DFT results

As measured, In0.75Ga0.25P (P63mc) has a band gap of 1.6 eV (nanostructure, 10 K, photoluminescence assigned to band-to-band emission). HSE06 predicts that In3GaP4 in I212121 has a theoretical widest gap near the Fermi level of 1.707 eV and a theoretical gap between filled and empty levels of 1.707 eV. r2SCAN+rVV10 gives the point defect Zn_Hg (site 2 of 2) in Hg2SiTe4 in I-4, tetragonal (1 of 10 replaced) a theoretical widest gap near the Fermi level of 0.919 eV and a theoretical gap between filled and empty levels of 0.919 eV. In experiments on undoped InSe (R3m), the band gap is 1.26 eV (300 K, Photoluminescence). HSE06+D3(BJ) gives the point defect Lu_In (site 1 of 2) in γ-indium monoselenide (1 of 14 replaced) a theoretical widest gap near the Fermi level of 1.166 eV and a theoretical gap between filled and empty levels of 1.166 eV. Experiment gives Y2O3 (Ia-3) a band gap of 5.6 eV (approximate value). vdW-DF-C09 gives A-type yttrium(III) oxide a theoretical widest gap near the Fermi level of 4.077 eV and a theoretical gap between filled and empty levels of 4.077 eV. r2SCAN0 predicts that the point defect C_N in InAl2NP2 in I-4m2, tetragonal (1 of 5 replaced) has a theoretical widest gap near the Fermi level of 1.978 eV, a theoretical gap between filled and empty levels of 1.978 eV, a net spin moment of the cell of 1 μB and a largest spin moment on one atom of 0.581 μB. HSE06 gives the point defect Sr_Ca in calcium hexafluorotitanate (CaTiF6) in C2/m, monoclinic (1 of 4 replaced) (remark: doubtful: the cells may differ in a second way, such as a distortion that only some of them made, so their differences needn't come from the stated change) a theoretical widest gap near the Fermi level of 7.101 eV and a theoretical gap between filled and empty levels of 7.101 eV. In experiments on Zn0.75Mg0.25S (alloy, P63mc), the band gap is 3.95 eV (film, 300 K, optical transmission). PBEsol gives the point defect Au_Zn in MgZn3S4 in P-43m, cubic (1 of 12 replaced) a theoretical widest gap near the Fermi level of 1.791 eV and a theoretical gap between filled and empty levels of 0.000 eV. TASK predicts that TeSe2 in C2, monoclinic has a theoretical widest gap near the Fermi level of 1.080 eV and a theoretical gap between filled and empty levels of 1.080 eV.